Simulation summary

When a random alloy of MgSe0.756S0.244 (space group F-43m) is calculated with r2SCAN+rVV10, the volume is 25 Å³ per atom. When SrRuO$_{3}$ (space group I4/mcm, #140) is calculated with DFT (r2SCAN), the volume is 12 Å³ per atom. Measurements on SrRuO3 (Pnma) find a volume of 12.08 Å³/atom (diffraction). When a random substitutional alloy of HfO$_{0.148}$Se$_{1.852}$ (space group P$\bar{3}$m1, #164) is calculated with r2SCAN+rVV10 (remark: The cell didn't keep the structure that is given, since its atoms moved up to 0.9 Å from their sites, so its values are those of a distorted form), the volume is 25 Å³ per atom. When K$_{4}$Ni$_{3}$O$_{6}$ (space group P1, #1) is calculated with r2SCAN+U, the volume is 16 Å³ per atom. We ran DFT (r2SCAN) on a random substitutional alloy of InP$_{0.033}$N$_{0.967}$ (space group P6$_{3}$mc, #186) and found that its volume is 16 Å³ per atom. We ran r2SCAN+rVV10 on a random substitutional alloy of Rh$_{0.375}$Ge$_{0.625}$Se (space group Pnma, #62) (remark: The cell didn't keep the structure that is given, since its atoms moved up to 0.9 Å from their sites, so its values are those of a distorted form) and found that its volume is 20 Å³ per atom. When a random substitutional alloy of LaSc$_{0.125}$In$_{0.875}$O$_{3}$ (space group Pnma, #62) is calculated with DFT (r2SCAN), the volume is 14 Å³ per atom. When GeSb$_{2}$Se$_{4}$ (space group R$\bar{3}$m, #166) is calculated with r2SCAN+rVV10, the volume is 26 Å³ per atom.